Simulation summary

crystal & space group & functional & average volume per atom [Å³/atom] & lab value \\
\hline
potassium triiodide & P$\bar{1}$ & DFT (PBE) & 60.6 & - \\
V2MoZn & Fm-3m & DFT (r2SCAN) & 14.2 & - \\
strontium hypophosphite & C2/c & r2SCAN+rVV10 & 12.0 & volume = 12.49 Å³/atom (293 K, diffraction) \\
Mg$_{3}$Be$_{2}$Zr$_{2}$N$_{6}$ & R$\bar{3}$m & DFT (PBEsol) & 10.0 & - \\
Sr$_{2}$CaRhO$_{6}$ & P2$_{1}$/c & DFT (r2SCAN) & 13.7 & - \\
LiLuW2O8 & P2/c & r2SCANh & 11.2 & - \\
NbWSi & Pnma & DFT (PBE) & 15.7 & - \\
RuRh$_{3}$Ga$_{4}$ & Im$\bar{3}$m & DFT (r2SCAN) & 13.5 & - \\
CsMnVSe$_{3}$ & Cmcm & r2SCAN+rVV10 & 26.2 & - \\
CsMo$_{3}$S$_{3}$ & P6$_{3}$/m & r2SCAN+rVV10 & 23.4 & - \\
K3Cr4F12 & R-3m & r2SCAN+U+rVV10 & 16.1 & - \\
MnFe2SiO6 & P-1 & DFT (PBE) & 10.9 & - \\
NaTl2VSe4 & I-4 & r2SCAN+rVV10 & 29.9 & - \\
Rb2MgCdBr6 & P4/m & DFT (r2SCAN) & 31.4 & - \\
calcium sulfate & I$\bar{4}$2m & hybrid DFT (HSE06) & 12.7 & CaSO4 (Cmcm): volume = 12.72 Å³/atom (diffraction) \\
MgZrFe$_{4}$ & F$\bar{4}$3m & DFT (r2SCAN) & 14.4 & - \\